DFT results

| formula | symmetry | case | experiment | functional | remark | cell volume per atom [Å³/atom] |
|---|---|---|---|---|---|---|
| BaCu | P6_3/mmc | (11-20) biaxial strain, ε = +3.6% | - | PET-MAD-S 1.6 (machine-learned potential) | - | 36.7 |
| Ca3Hf3Sn2C2 | P-4m2 | - | - | PBEsol | - | 20.1 |
| Nb2CSi | R-3m | P = 10 GPa | - | PET-MAD-S 1.6 (machine-learned potential) | - | 13.4 |
| PbB2CGe | Ima2 | P = 9 GPa | - | PBEsol | - | 14.1 |
| Sr2VSnS6 | P-3m1 | - | - | MACE-MPA-0 (machine-learned potential) | - | 24.5 |
| ordered CdSe0.75S0.25 | P-43m | (001) biaxial strain, ε = +1% | - | CHGNet 0.3.0 (machine-learned potential) | - | 29.1 |
| InGa5P6 | P3m1 | - | - | PET-OMAD-S (machine-learned potential) | - | 21.0 |
| Zn2SnGeO6 | R3 | - | - | r2SCAN | - | 10.4 |
| CsCNS | Pnma | -0.5% biaxial strain in the (001) plane | unstrained CsCNS (Pnma): volume = 26.31 Å³/atom (diffraction) | PBEsol | - | 25.3 |
| ZrW2N3 | P-3m1 | - | - | rev-vdW-DF2 | - | 10.7 |
| ordered Ga0.75Al0.25N | Cm | Cm-ordered, unlike-pair fraction 33% | - | PET-MAD-S 1.6 (machine-learned potential) | - | 11.1 |
| Mo3Cr3Si2 | R32 | - | - | PBEsol | - | 12.8 |
| In3AsSb2 | I-4m2 | +2.25% biaxial strain in the (001) plane | - | r2SCAN | - | 33.6 |
| Al3SbAs2 | P3m1 | (0001) biaxial strain, ε = -1.5% | - | PBE | - | 25.1 |
| Co3GaN | Pm-3m | - | - | LAK | doubtful | 10.9 |
| BaSrTi2O6 | P4/mmm | - | - | PBEsol | - | 12.2 |
| WMoSi4 | P2 | - | - | PET-OMat-S (machine-learned potential) | - | 13.6 |
| K2O | Fm-3m | - | volume = 22.22 Å³/atom (diffraction) | PBE | - | 22.6 |
| Sr2Mg2MnF10 | C2/m | - | - | PBE+U | - | 13.3 |
| In3PAs2 | P3m1 | - | - | PBE+D3 | - | 28.1 |
| MgLa2Ge2 | P4/mbm | - | - | BLYP | - | 27.6 |
| Sc6BiSb | P-6m2 | - | - | PET-OMat-S (machine-learned potential) | - | 23.2 |
| LiScN2O7 | C2 | - | - | SevenNet-0 (machine-learned potential) | - | 10.2 |
| L12 AgAu3 | Pm-3m | +0.5% biaxial strain in the (001) plane | - | PBE+SOC | - | 17.8 |